## K$_{4}$O$_{8}$Pb$_{3}$ (No. 166)
DFT-r2SCAN results
D$_{calc}$: 5.64 g cm⁻³
E$_{hull}$ (compound itself excluded from the hull): 77 meV atom⁻¹
atomisation energy per atom: 3.57 eV per atom

## AlO$_{4}$P (No. 4)
DFT-r2SCAN results
calculated energy band gap: 6.28 eV
experiment: AlO4P (phase not stated): optical gap 8.1 eV

## Bi$_{2}$O$_{5}$Si (No. 36)
DD-RSH-CAM with spin-orbit coupling results
calculated energy band gap: 4.67 eV

## La$_{3}$Si$_{4}$Th$_{3}$ (No. 38)
DFT-r2SCAN results
D$_{calc}$: 7.58 g cm⁻³
E$_{hull}$ (compound itself excluded from the hull): 54 meV atom⁻¹
atomisation energy per atom: 5.47 eV per atom
Fermi-level density of states: 0.98 per eV per atom

## Co$_{6}$Ge$_{6}$Ti (0001) surface (No. 191)
DFT-r2SCAN results
surface energy per unit area: 1.69 J m-2

## KNa$_{3}$O$_{5}$W (No. 12)
DFT-r2SCAN results
D$_{calc}$: 4.24 g cm⁻³
E$_{hull}$ (compound itself excluded from the hull): 1 meV atom⁻¹
atomisation energy per atom: 4.79 eV per atom

## CaN$_{2}$Zn$_{2}$ (No. 164)
DD-r2SCANH with spin-orbit coupling results
DD-r²SCANH direct–fundamental gap difference E$_{g}$,dir − E$_{g}$: 0.00 eV

## SeTe (No. 1)
r2SCAN+rVV10 results
E$_{form}$: -0.01 eV per atom

## Ga$_{6}$Hf$_{3}$V$_{2}$ (No. 59)
DFT-r2SCAN results
E$_{form}$: -0.49 eV per atom

## AsCuSiZr (110) surface (No. 129)
DFT-r2SCAN results
vacuum work function: 4.21 eV

## Lu2Rh3Al9 (Cmcm)
DFT-r2SCAN results
D$_{calc}$: 6.62 g cm⁻³
E$_{hull}$ (compound itself excluded from the hull): -86 meV atom⁻¹
atomisation energy per atom: 4.96 eV per atom
Fermi-level density of states: 0.31 per eV per atom

## AcGaO$_{3}$ (No. 221)
DFT-r2SCAN results
E$_{form}$: -2.96 eV per atom

## CNi$_{2}$Ti$_{4}$ (No. 227)
DFT-r2SCAN results
E$_{form}$: -0.56 eV per atom

## Cu$_{5}$Li$_{2}$O$_{14}$Si$_{4}$ (No. 2), u: 7.8, double counting: following, bands: pbesol, kelvin: 600
PBEsol+DMFT at 600 K with U = 7.8 eV results
magnetic-ion contribution to the states at the poorer edge of the DMFT gap (0 if there is no gap or a wide band sets it): 52 %

## Cs$_{2}$H$_{6}$Pd (No. 225)
DFT-r2SCAN results
H$_{2}$ removal energy averaged over the entire H$_{2}$ content: 0.84 eV per molecule
relative mass loss Δm/m$_{0}$ on full H$_{2}$ removal: 1.60 %

## AlCu$_{2}$InS$_{3}$Se (No. 1)
DFT-r2SCAN results
E$_{form}$: -0.76 eV per atom

## β-MgMoO$_{4}$ (No. 12)
DFT-HSE06 results
calculated direct gap E$_{g}$^dir: 5.23 eV
experiment: band gap 4.97 eV (single crystal, optical absorption edge)

## SrHfO3 (Pnma)
DFT-r2SCAN results
bulk modulus K: 167 GPa

## As$_{2}$Ca$_{4}$S (112) surface (No. 122)
DFT-r2SCAN results
remark: may be polar
surface energy per unit area: 0.75 J m-2

## NbVO4 (P21/c)
r2SCAN+U results
magnetic moment: 0.00 μ_B/atom

## Sr2CoGe2O7 (P-421m)
DFT-HSE06 results
calculated direct gap E$_{g}$^dir: 3.46 eV

## SrPd2Ge2 (I4/mmm), double counting: following, bands: r2scan, kelvin: 600
r2SCAN+DMFT at 600 K, paramagnetic results
calculated paramagnetic-phase band gap from dynamical mean-field theory: 0.0 eV
m*/m$_{band}$ (DMFT): 1.01
largest screened local moment along one axis from paramagnetic DMFT: 0.01 μB
maximum root-mean-square z component of the instantaneous local moment in DMFT: 0.621 μB
experiment: SrPd2Ge2 (ThCr2Si2 type, I4/mmm): band gap 0 eV (a metal, no gap)

## Y4Ni2Zn3 (Cmmm), (111) surface, no spin
DFT-r2SCAN results
surface energy per unit area: 1.21 J m-2

## GaInS$_{3}$ (No. 36)
AMSET (on r2SCAN's bands) results
electron mobility (μ$_{e}$) of the cell's absorber: 168.1 cm² V⁻¹ s⁻¹
hole mobility μ$_{p}$ in the solar cell: 15.9 cm² V⁻¹ s⁻¹